{"formula": "Co₉Cu₅", "sg": "Amm2", "xc": "PBEsol", "cell volume per atom [Å3/atom]": 10.7}
{"formula": "Ba₂HfZrF₁₂", "sg": "C222", "case": "+1% (100) biaxial strain", "xc": "CHGNet 0.3.0 (machine-learned potential)", "cell volume per atom [Å3/atom]": 15.8}
{"formula": "ZrNbIr₁₀", "sg": "C2/m", "xc": "HISS", "cell volume per atom [Å3/atom]": 14.5}
{"formula": "HgBe₄SeTe₄", "sg": "Cm", "case": "4.5 GPa", "xc": "HSE06", "cell volume per atom [Å3/atom]": 21.8}
{"formula": "Hf₄ScGaN₂", "sg": "P6̄m2", "case": "uniaxial strain ∥ [11̄00]: -1%", "xc": "PET-MAD-S 1.6 (machine-learned potential)", "cell volume per atom [Å3/atom]": 16.5}
{"formula": "V₅Co", "sg": "Cmmm", "xc": "r²SCAN", "cell volume per atom [Å3/atom]": 12.6}
{"formula": "Hf₂Mn₃Ru", "sg": "R3̄m", "xc": "PBEsol", "cell volume per atom [Å3/atom]": 14.2}
{"formula": "C₁₆F₈I₂", "sg": "P2₁/c", "case": "4 GPa", "xc": "rVV10", "cell volume per atom [Å3/atom]": 12.7, "lab value": "C16F8I2 (P21/c) at ambient pressure: volume 15.33 Å³/atom (123 K, diffraction)"}
{"formula": "Ti2Ge", "sg": "I4/mcm", "xc": "PBEsol", "cell volume per atom [Å3/atom]": 15.8}
{"formula": "Nb4Al3Mo2", "sg": "P-3m1", "xc": "MS1", "cell volume per atom [Å3/atom]": 16.5}
{"formula": "B2 InTe", "xc": "mBEEF", "cell volume per atom [Å3/atom]": 28.1, "lab value": "InTe (Fm-3m): volume 29.22 Å³/atom (diffraction)"}
{"formula": "Pd2Al3", "sg": "P63/mmc", "xc": "r²SCAN", "cell volume per atom [Å3/atom]": 17.0}
{"formula": "HfZr3S6Se2", "sg": "P3m1", "xc": "r2SCAN+rVV10", "cell volume per atom [Å3/atom]": 23.7}
{"formula": "NiAs-type VS", "xc": "vdW-DF2", "cell volume per atom [Å3/atom]": 14.7, "lab value": "volume 14.21 Å³/atom (diffraction)"}
{"formula": "W₅Al₂C₃", "sg": "R3̄m", "xc": "PBEsol", "cell volume per atom [Å3/atom]": 12.7}
{"formula": "CrV₂NbN₄", "sg": "I4̄m2", "xc": "r²SCAN", "cell volume per atom [Å3/atom]": 9.6}
{"formula": "K2SrPbSi2O7", "sg": "P3", "xc": "r²SCAN", "cell volume per atom [Å3/atom]": 16.8}
{"formula": "C₃H₁₂GaN", "sg": "R3m", "case": "4 GPa", "xc": "rVV10", "cell volume per atom [Å3/atom]": 7.6, "lab value": "C3H12GaN (R3m) at ambient pressure: volume 9.78 Å³/atom (150 K, diffraction)"}
{"formula": "Au₃Cd", "sg": "I4/mmm", "xc": "PET-MAD-S 1.6 (machine-learned potential)", "cell volume per atom [Å3/atom]": 18.2, "lab value": "Au3Cd (P4/mmm): volume 17.46 Å³/atom (diffraction)"}
{"formula": "Sb₂S₃", "sg": "P2₁/m", "xc": "LDA", "cell volume per atom [Å3/atom]": 23.9, "lab value": "Sb2S3 (Pnma): volume 24.33 Å³/atom (225 K, diffraction)"}
{"formula": "La2Cu2PbSn", "sg": "P-6m2", "case": "+0.8% biaxial strain in the (0001) plane", "xc": "PET-OMAD-S (machine-learned potential)", "remark": "doubtful: it relaxed to a cell whose proportions differ from the given one's by over 8%", "cell volume per atom [Å3/atom]": 24.3}
{"formula": "C8H6N2O2S4", "sg": "P-1", "case": "at 3 GPa", "xc": "PET-OMAD-S+D3(BJ) (machine-learned potential)", "cell volume per atom [Å3/atom]": 9.9, "lab value": "C8H6N2O2S4 (P-1) at ambient pressure: volume 12.81 Å³/atom (298 K, diffraction)"}
{"formula": "LuPd₂Sb", "sg": "Fm3̄m", "xc": "PBEsol", "cell volume per atom [Å3/atom]": 18.3}
{"formula": "Ba₂ScBiN₆", "sg": "P4/mmm", "xc": "HISS", "cell volume per atom [Å3/atom]": 15.9}
{"formula": "LiZrPdAl", "sg": "P4/nmm", "xc": "r²SCAN", "cell volume per atom [Å3/atom]": 16.2}
{"formula": "Li₂Si₃O₇", "sg": "Pbcm", "case": "uniaxial strain ∥ [100]: -0.8%", "xc": "r²SCAN", "cell volume per atom [Å3/atom]": 11.9, "lab value": "unstrained Li2Si3O7 (Pbcm): volume 11.95 Å³/atom (298 K, diffraction)"}
{"formula": "InGa₄P₄Sb", "sg": "Imm2", "case": "+1% (001) biaxial strain", "xc": "HSE06", "cell volume per atom [Å3/atom]": 23.0}
{"formula": "CsIn₃", "sg": "I4̄m2", "xc": "r²SCAN", "cell volume per atom [Å3/atom]": 36.0, "lab value": "volume 34.77 Å³/atom (diffraction)"}
{"formula": "wurtzite AlN", "xc": "CHGNet 0.3.0 (machine-learned potential)", "cell volume per atom [Å3/atom]": 10.6, "lab value": "volume 10.43 Å³/atom (diffraction)"}
{"formula": "Ti2NbMoSe8", "sg": "Cm", "case": "+0.5% biaxial strain in the (100) plane", "xc": "rVV10", "cell volume per atom [Å3/atom]": 22.6}
{"formula": "InAl3Se4", "sg": "P63mc", "xc": "PBEsol+D3(BJ)", "cell volume per atom [Å3/atom]": 24.3}
{"formula": "PdAgSn₆", "sg": "R3̄", "xc": "HSE06", "cell volume per atom [Å3/atom]": 25.0}